Simulation summary

At the HSE level, a neutral Ru-on-W antisite defect (Ru_W) in rhombohedral Ge4 Ru3 W1 (R3) (32-atom host supercell, chemical potentials taken from the elemental phases) (remark: doubtful: it includes the strain energy of another functional's geometry) shows a formation energy of -1.4 eV.

According to HSE, tetragonal Au1 Ga1 Mg2 Se4(100) (I-42m) (14.8 Å thick layer) has a mean distance to the nearest neighbour of 2.432 Å, a distance between the film's outermost nuclei of 15.39 Å and a shortest distance between two atoms of 2.309 Å.

At the GGA-PBEsol level, substitutional Rh on the Pd site (Rh_Pd) in pyrite-type PdN2 (on 1 of 8 sublattice sites) (remark: doubtful) shows a substitution energy of -0.7 eV.

According to HSE, tetragonal Cd1 Ge1 Na2 O4(100) (I-4) (5.1 Å thick layer) has a computed band gap of 3.3 eV.

At the GGA-PBEsol level, orthorhombic Cu1 Te1 Y2(010) (Cmcm) (11.2 Å thick layer) shows a density of states within about 0.2 eV of the Fermi level of 0.753 states/eV per atom.

According to MACE-MPA-0 (machine-learned potential), Mn5Cr3Co4Ge4 (P-43m) has a transverse speed of sound in a polycrystal of 3.131 km/s and an elastic Debye temperature of 453.4 K.

According to r²SCAN, trigonal F6 Li2 Zr1(11-20) (P-31m) (10.0 Å thick layer) has a surface energy of 0.8 J/m2.

At the PET-OMAD-S (machine-learned potential) level, tetragonal Rh4 Sb1 Zn3 (I4/mmm) shows a lowest optical phonon at the zone centre (negative if imaginary) of 117.9 cm⁻¹.

According to GGA-PBEsol, K4AgCl5 (I4) has a bulk modulus of 20 GPa.

At the r2SCANh level, SrCaRuH6 (F-43m) shows a computed band gap of 3.5 eV.

At the HSE level, a thin (110)-oriented layer of Mo1 V2 (ca. 11 Å thick, outermost vanadium exchanged for germanium) shows a density of states within about 0.2 eV of the Fermi level of 0.431 states/eV per atom.

According to GGA-PBEsol, tetragonal Al4 Cr3(100) (I4/mmm) (7.5 Å thick layer) (remark: doubtful) has a density of states within about 0.2 eV of the Fermi level of 0.714 states/eV per atom, a spin polarisation near the Fermi level of -11.82 % and a largest spin moment on one atom of 3.049 μB.

At the SCAN level, MgCdTe2 (P4/mmm) shows a volume of 27 Å³/atom.

According to HSE, orthorhombic Ge2 Hf3 Ni1(100) (Pnma) (10.6 Å thick layer) has a computed band gap of 0.0 eV.

At the MS1 level, substitutional Bi on the Sn site (Bi_Sn) in rhombohedral Hg1 Sn2 Sr4 (R-3m) (on 1 of 8 sublattice sites) (remark: doubtful) shows a net spin moment of the cell of 1 μB.

According to GGA-PBEsol, substitutional Al on the Ga site (Al_Ga) (next to 6 Cd and 3 Gd) in trigonal Cd1 Ga1 Gd1 (P31m) (on 1 of 9 sublattice sites) has a density of states within about 0.4 eV of the Fermi level of 0.744 states/eV per atom, a spin polarisation near the Fermi level of -55.84 %, a net spin moment of the cell of 63.36 μB and a largest spin moment on one atom of 7.011 μB.

According to r²SCAN, Ag2CuAsO4 (P1) has a lattice constant a of 4.999 Å, a lattice constant b of 5.059 Å and a lattice constant c of 5.292 Å.

At the r2SCAN+SOC level, orthorhombic As3 Bi1 Pd4(010) (Imm2) (12.0 Å thick layer) (remark: doubtful: it includes the strain energy of another functional's geometry) shows a surface energy of 1.1 J/m2.

According to r²SCAN, cubic Bi1 Ir1 Th1(110) (F-43m) (12.0 Å thick layer) has a mean distance to the nearest neighbour of 2.829 Å, a distance between the film's outermost nuclei of 10.06 Å and a shortest distance between two atoms of 2.663 Å.

At the GGA-PBEsol level, a neutral Al vacancy (V_Al) (site 6 of 7) in triclinic Al7 As4 Ga1 P4 (P1) (supercell of 32 atoms) (remark: doubtful) shows a net spin moment of the cell of 0.136 μB and a largest spin moment on one atom of 0.030 μB.

At the r²SCAN level, substitutional Na on the Pb site (Na_Pb) in rock-salt PbSe (Fm-3m) (3.7% Na substitution) shows a computed widest gap near the Fermi level of 0.752 eV and a computed gap between filled and empty levels of 0.000 eV. Experiment gives undoped PbSe (halite, Fm-3m) a band gap of 0.27 eV.

According to GGA-PBEsol, monoclinic Au2 Ga4 Sr3 (C2/m) (remark: without LO-TO splitting) has a highest zone-center phonon frequency of 187 cm-1.

At the r2SCAN+rVV10 level, orthorhombic Al2 Ni1 Ti1(001) (Cmcm) (9.4 Å thick layer) shows a surface energy of 2.5 J/m2.

At the HSE level, substitutional Si on the Ga site (Si_Ga) in orthorhombic ordered Ga0.4Al0.6N (Imm2) (on 1 of 10 sublattice sites) shows a computed widest gap near the Fermi level of 4.353 eV and a computed gap between filled and empty levels of 0.000 eV. Experiment gives Ga0.4Al0.6N (alloy, P63mc) a band gap of 5.0 eV (film, 10 K, band-edge photoluminescence peak).